GGA-PBEsol run on Pd₅ZnSe (space group P4/mmm) finished: cell length a = 3.929 Å, cell parameter along the c axis = 6.910 Å [expt.: a = 3.936, c = 6.913 Å (single crystal, 100 K, single-crystal synchrotron X-ray diffraction)]